We ran hybrid DFT (HSE06) on Ni9 P2 Zn1 [P4/mmm, No. 123] and found that its formation energy from the elements is -0.18 eV per atom. When Ba1 La1 O6 Ti2 [P4/mmm, No. 123] is calculated with MACE-MPA-0 (machine-learned potential), the formation energy from the elements is -3.34 eV per atom. When B4 Pt1 V3 [Pmmm, No. 47] is calculated with RPA@r2SCAN, the formation energy from the elements is -0.69 eV per atom. When Co3 Mo3 Ru2 [Pmm2, No. 25] is calculated with DFT (r2SCAN) (remark: doubtful), the formation energy from the elements is 0.20 eV per atom. We ran DFT (LDA) on Br2 Ga1 I1 [C2/m, No. 12] (remark: doubtful: it includes the strain energy of another functional's geometry) and found that its formation energy from the elements is -0.97 eV per atom. We ran DFT-PBEsol on AuBSe2 [I-42d] and found that its formation energy from the elements is 0.07 eV per atom. We ran DFT-PBEsol on Al3 As8 Ga5 [R3m, No. 160] (R3m ordered phase, 25% dissimilar pairs) and found that its formation energy from the elements is -0.36 eV per atom. When Cu2InSn [Amm2] is calculated with PET-OMat-S (machine-learned potential), the formation energy from the elements is 0.02 eV per atom. When Ca5Pb4Al [P4/mmm] is calculated with DFT (LDA) (remark: doubtful: it includes the strain energy of another functional's geometry), the formation energy from the elements is -0.54 eV per atom. We ran DFT (LDA) on Fe3 Ga1 Ge2 [P6/mmm, No. 191] (remark: doubtful: it includes the strain energy of another functional's geometry) and found that its formation energy from the elements is -0.25 eV per atom. When Al1 Co2 Mn1 [P4/mmm, No. 123] is calculated with mBEEF (remark: doubtful: it includes the strain energy of another functional's geometry), the formation energy from the elements is -0.43 eV per atom. As measured, Al1 Co2 Mn1 (alloy, Pm-3m) has a formation enthalpy of -110.4 kJ/mol (298 K, high-temperature direct synthesis calorimetry). We ran PET-MAD-S 1.6 (machine-learned potential) on Cu2 Sc2 Sn1 [P4/mbm, No. 127] and found that its formation energy from the elements is -0.47 eV per atom. When Au2SnBi [R-3m] is calculated with rMS-RPBEl (remark: doubtful: it includes the strain energy of another functional's geometry), the formation energy from the elements is -0.10 eV per atom. We ran MACE-MPA-0 (machine-learned potential) on Ta6PdPt [Pm-3] and found that its formation energy from the elements is -0.31 eV per atom. When Ru2NiSn [P4/mmm] is calculated with DFT-PBEsol, the formation energy from the elements is 0.11 eV per atom. We ran hybrid DFT (HSE06) on La2 Ni1 Sb1 [Pnma, No. 62] and found that its formation energy from the elements is -0.93 eV per atom.